First-principles data

LDA gives stishovite (silicon dioxide) in P42/mnm a heat of formation of -3.2 eV per atom. Measurements on SiO2 (P42/mnm) find a formation enthalpy of -874.4 kJ/mol (stishovite, 298 K). GGA-PBE gives rhombohedral AsLi2PZn2 in R3m (+2.4% (0001) biaxial strain) an a-axis length of 4.246 Å, a cell parameter along the c axis of 20.11 Å, a volumetric mass density of 3.976 g cm⁻³, a mean nearest-neighbor separation of 2.522 Å, a minimum first-shell distance around Zn of 2.465 Å and a longest center-to-vertex distance in the Zn coordination polyhedron of 2.989 Å. GW (G0W0 from PBE) gives h-boron nitride in P63/mmc (+2% axial strain in the [0001] direction) a calculated band gap E_g of 5.3 eV. As measured, unstrained BN (hexagonal, P63/mmc) has a band gap of 6.4 eV (approximate). LDA predicts that hexagonal K6Te4Zn in P63mc has a hole effective mass (harmonic mean over directions) of 0.688 m_e. GGA-PBE gives orthorhombic AlGaP3Tl in Imm2 a hole effective mass (harmonic mean over directions) of 0.153 m_e. PBE+rVV10L gives orthorhombic AuCsO2 in Cmcm a calculated band gap E_g of 1.6 eV. PBEsol+SOC gives tetragonal SeTe in P4/mmm (-0.75% axial strain in the [110] direction) an average volume per atom of 26 Å^3/atom. PET-OMat-S (machine-learned potential) predicts that tetragonal Ge3MgRh in I4mm has a polycrystalline shear modulus in the Voigt-Reuss-Hill approximation of 14.24 GPa, an isotropic Young's modulus in the Voigt–Reuss–Hill (VRH) scheme of 40.39 GPa, a stiffness matrix element C11 of 88.75 GPa, a stiffness matrix element C12 of 81.43 GPa, a stiffness matrix element C13 of 62.90 GPa and a stiffness matrix element C33 of 162.2 GPa. GGA-PBE predicts that cubic CdHgTi2 in Fm-3m (remark: without LO-TO splitting) has a highest Γ-point phonon frequency of 197 cm^-1. GGA-PBEsol gives rhombohedral dichromium triselenide (Cr2Se3) in R-3 (+0.75% axial strain in the [0001] direction) a density of states within about 0.2 eV of the Fermi energy of 0.138 states/eV per atom, a largest local spin magnetic moment μ_spin of 2.537 μB, a ΔE vs. the undeformed cell of 0.194 meV/atom and a stress along the uniaxial loading direction (positive for tension) of 0.493 GPa. Measurements on unstrained Cr2Se3 (R-3) find an ordered moment of 2.6 μB (for Cr, 6.5 K, quoted from the magnetic structure study of Adachi et al.). GGA-PBE gives Pb3HfNb2O9 in Cmmm a heat of formation of -2.2 eV per atom. SevenNet-l3i5 (machine-learned potential) predicts that rhombohedral indium gallium zinc oxide (InGaZnO4) in R3m (+2.4% (0001) biaxial strain) has an average volume per atom of 12 Å^3/atom.